Compound  Symmetry  System  Method  Remark  Result  measured
LuSeO3Cl (010)  Pnma  3.4-Å-thick slab  DFT-HSE06  -  avg. NN distance rNN 1.936 Å; separation of the film's two opposite outermost atomic planes 2.515 Å; separation of the closest pair of atoms 1.692 Å  -
KGeNO (100)  Pca2_1  14.4-Å-thick slab  DFT-PBEsol  -  ionisation energy 4.8 eV  -
mercury selenide (100)  Pmn2_1  7.9-Å-thick slab  sX-LDA  doubtful: a label or description may not fit the structure that was computed  ionisation energy 5.7 eV  HgSe (F-43m): ionisation energy 5.8 eV (photoelectric threshold)
ZrCuAgSi2  F222  -  DFT-HSE06  -  calculated band-gap energy 0.0 eV  -
Ca2Au2MgZn3Ga2  C2  -  DFT-PBEsol  doubtful: the cell and its end members may not have kept one structure  mixing enthalpy with respect to I4mm CaAuZn2Ga and I4mm CaAuMg2Ga -10.46 meV per atom  -
InRhBr6  C2  nanosheet, 1-layer-thick film  sX-LDA  -  calculated band-gap energy 3.2 eV  -
BeZn3Te4  P-43m  -  DFT-r2SCAN  -  speed of sound (longitudinal, polycrystalline) 4.064 km/s; isotropic aggregate VS 2.292 km/s; ΘD (elastic) 253.8 K  -
AgAuCuSn (100)  P2_1/m  10.2-Å-thick slab  DFT-HSE06  doubtful  density of states within about 0.2 eV of the Fermi energy 0.333 states/eV per atom  -
β-Ti3Au  Pm-3n  Ni_Au defect, with 12.5% nickel  DFT-PBEsol  -  density of states within about 0.4 eV of the Fermi energy 1.117 states/eV per atom  -
SmNi2Sb2  P4/nmm  -  PBEsol+DMFT  not the ground state  max. long-lived d moment (PM state) 0.054 μB; maximum equal-time d-shell moment 0.947 μB; quasiparticle mass enhancement factor m*/mb 1.187  -
SrCuAs  -  (11-20)-cut slab, ≈8-Å-thick layer with the outermost As substituted by Sb, indices in the ordered crystal's lattice basis  BLYP  -  workfunction 2.7 eV  -
InCdTiCl6  P312  In_i^× defect, 27-atom supercell  DFT-r2SCAN  -  greatest distance moved by any host atom 0.676 Å  -
Sc3InO6  R-3  Pb_Sc defect (site 1 of 2), 1/12 substitution  PBE0  -  calculated maximum gap around the Fermi energy 2.456 eV; calculated energy of the lowest unoccupied state relative to the highest occupied state 1.693 eV; total spin moment per cell 1 μB; largest local spin magnetic moment μ_spin 0.301 μB  -
Ca4GeTe5  I4/mmm  -  DFT-HSE06  doubtful: the k-mesh, or the interpolation on it, may be too coarse  lowest photon energy hν with α ≥ 10 μm⁻¹ 2.015 eV; R(589 nm) 47.84 %; n(589 nm) 5.026; optical constant k at λ = 589 nm 1.493  -
Ti4CoIr3Ge4  Pm  -  DFT-HSE06  -  formation energy from the elements -0.8 eV/atom  -
ThTa2O7  P-1  neutral O vacancy (site 4 of 7), 40-atom cell  r²SCAN+D3(BJ)-ATM  doubtful: the moment doesn't fit the electron count, so bands are partly filled on this k-mesh  total spin moment per cell 0.667 μB; largest local spin magnetic moment μ_spin 0.079 μB  -
Sr2CdAs2  Cmc21  (100) surface, 4.4 Å film  DFT-HSE06  -  surface energy 0.8 J m-2  -
monoclinic cesium tin chloride (001)  -  7.7-Å-thick slab  DFT-HSE06  -  CBM depth below vacuum 2.5 eV  CsSnCl3 (Pm-3m): electron affinity 3.47 eV (film, IPES aligned with DFT DOS)
Pd12GaSb3  P4/mmm  Ga_Pd^× defect (site 1 of 5), 32-atom supercell  N12  -  density of states within about 0.4 eV of the Fermi energy 0.560 states/eV per atom  -
VCuAl  -  (001)-cut slab, about 8 Å thick, with manganese in place of the outermost copper  rev-vdW-DF2+SOC  -  workfunction 4.0 eV  -
Mg3HfTi2N6 (010)  C2/m  9.2-Å-thick slab  HSEsol  -  CBM depth below vacuum 3.0 eV  -
Sc2Fe3Si  P6_3/mmc  -  DFT-r2SCAN  -  magnetization M 0.9 μ_B/atom  -
Sr3Zn3Ga (001)  P-1  14.6-Å-thick slab  DFT-r2SCAN  doubtful: the cell's symmetry or starting geometry may have kept it from a lower structure  workfunction 3.4 eV  -
trirutile Ta2VO6 (100)  -  4.8-Å-thick slab  MGGAC  not the ground state  largest local spin magnetic moment μ_spin 2.543 μB  -
MgGa2SeSTe2  P1  -  DFT-r2SCAN  -  average distance between S and its 3 nearest neighbours 2.366 Å  -
RhPtNiAl3  P4mm  -  DFT-PBEsol  -  lattice constant a 2.933 Å; lattice parameter c 9.123 Å  -
LiZrSe2  -  (11-20)-cut slab, thickness ≈ 11 Å  vdW-DF-C09  -  workfunction 4.2 eV  -
LaIr2SnSb  P4/nmm  (100) surface, 4.4 Å film  r²SCAN+SOC  -  workfunction 3.8 eV  -
MgIn5O8  F-43m  -  SevenNet-0 (machine-learned potential)  -  Poisson's ratio (Hill) 0.365; speed of sound (longitudinal, polycrystalline) 5.461 km/s; isotropic aggregate VS 2.515 km/s; ΘD (elastic) 349.4 K  -
Mg3La4  Cmmm  Cd_Mg defect, 1/12 substitution  DFT-r2SCAN  -  substitution energy E_sub -0.6 eV  -
antiperovskite Cu4N  -  -  PET-OMat-S (machine-learned potential)  -  volume per atom 11 Å^3/atom  -
iron monoaluminide  Pm-3m  -  DFT-r2SCAN  -  density of states within about 0.4 eV of the Fermi energy 1.034 states/eV per atom; spin polarization near the Fermi level -79.14 %; largest local spin magnetic moment μ_spin 0.875 μB  ordered moment 0 μB (for Fe)